Simulation summary

[DFT-r2SCAN] CuSc7Zr4N12 [R-3m, No. 166]: D_calc = 5.28 g cm⁻³, decomposition energy (negative if stable) = 35 meV per atom, cohesive energy = 6.63 eV atom⁻¹, Fermi-level density of states = 0.11 per eV per atom
[DFT-r2SCAN] TaNiSi [F-43m, No. 216]: magnetic moment per atom = 0.0 Bohr magnetons per atom
[DFT-r2SCAN] LiBa24Sb6I29 [Cm, No. 8], (100) facet (remark: may be polar): surface energy γ = 0.1 J m⁻²
[HSEsol] scheelite-type hafnium silicate [I4_1/a, No. 88]: formation energy = -3.3 eV atom⁻¹ [experiment: HfSiO4 (I41/amd): formation enthalpy -2050 kJ/mol (powder, 298 K, drop solution calorimetry)]
[DFT-r2SCAN] Sc3Mo8N16 [P2/m, No. 10]: volume = 11 Å³/atom
[r2SCAN+rVV10] Tb5Ag2Sb [Fmmm, No. 69], (531) facet: surface energy γ = 1.2 J m⁻²
[DFT-r2SCAN] Zr4C3N [R-3m]: magnetic moment per atom = 0.0 Bohr magnetons per atom
[DFT-r2SCAN] hexagonal tantalum disilicide, (10-11) facet: vacuum work function = 4.7 eV [experiment: TaSi2 (P6222): work function 4.71 eV (298 K)]
[r2SCAN+rVV10] CsLi17VSb5S24 [P1, No. 1]: shear elastic modulus = 11 GPa, Young's modulus E = 28 GPa
[DFT-r2SCAN] CaHfTeO6 [Pna2_1, No. 33]: volume = 13 Å³/atom
[DFT-r2SCAN] K2PtTe2 [Immm, No. 71]: calculated smallest valence-to-conduction band separation at the same k-point = 1.57 eV
[DFT-HSE06] KY2PS2 [P-3m1]: calculated smallest valence-to-conduction band separation at the same k-point = 2.48 eV, calculated band-gap energy (incl. SOC) = 1.50 eV
[DFT-r2SCAN] Pt6InGa5 [P-62m, No. 189], (11-20) facet, slab: large: H adsorption energy (r2SCAN) = -0.37 eV
[r2SCAN+D4] ZrSb3 [Pmc21]: E_exf = 32.3 meV/Å^2, exfoliation energy excluding the vdW contribution = 15.9 meV/Å^2
[DFT-r2SCAN] Mg12O11 [P4/mmm]: volume = 10 Å³/atom
[r2SCAN+rVV10] Bi16Te23 [C2/m, No. 12]: magnetic moment per atom = 0.0 Bohr magnetons per atom
[DFT-HSE06] CdSe2 [Pnnm, No. 58]: calculated electronic band gap = 0.8 eV
[DFT-r2SCAN] BeGeN2 [Pmc2_1, No. 26]: magnetic moment per atom = 0.0 Bohr magnetons per atom
[DFT-r2SCAN] Ti2GeSi3 [Amm2, No. 38]: shear elastic modulus = 105 GPa, Young's modulus E = 248 GPa
[DFT-r2SCAN] GeSi7O16 [P3121]: formation energy = -2.9 eV atom⁻¹
[an optimally tuned hybrid (PBE-based)] CaBe8N6 [C2/m, No. 12]: calculated Eg^dir − Eg (optimally tuned hybrid) = 0.27 eV, tuned SR EXX fraction = 26.8 %, spread of the Wannier function used for tuning = 1.46 Å²
[r2SCAN+rVV10] Cs3Pd3In5 [P-6m2]: volume = 42 Å³/atom
[r2SCAN+D4] Hf2Te11 [C2/m]: formation energy = -0.4 eV atom⁻¹
[DFT-r2SCAN] Lu2N [P63/mmc]: D_calc = 10.77 g cm⁻³, cohesive energy = 5.68 eV atom⁻¹, Fermi-level density of states = 0.577 per eV per atom
[DFT-r2SCAN] Ti5V4C6 [C2/m, No. 12], neutral carbon vacancy, C-rich growth conditions: defect formation enthalpy ΔHf = 1.7 eV
[r2SCAN, at 300 K with vibrations] copper metavanadate [P2_1/c, No. 14]: equilibrium volume at room temperature (r2SCAN + phonons) = 13.01 Å³/atom
[DFT-r2SCAN] TaNb2O6 [P21/c], (011) surface: surface energy γ = 1.2 J m⁻²
[DFT-r2SCAN] Ca3PdN [Pm-3m, No. 221]: magnetic moment per atom = 0.0 Bohr magnetons per atom
[DFT-r2SCAN] neodymium iridate [Cmc2_1, No. 36]: formation energy = -2.0 eV atom⁻¹
[DFT-r2SCAN] Hf5Te4 [I4/m, No. 87]: shear elastic modulus = 37 GPa, Young's modulus E = 98 GPa
[DFT-r2SCAN] LaCoSi3 [C2/m, No. 12], (10-4) facet, ISPIN = 1: vacuum work function = 3.8 eV
[r2SCAN+rVV10] Ba2MgO3 [Immm, No. 71]: D_calc = 5.51 g cm⁻³, decomposition energy (negative if stable) = 190 meV per atom, cohesive energy = 5.17 eV atom⁻¹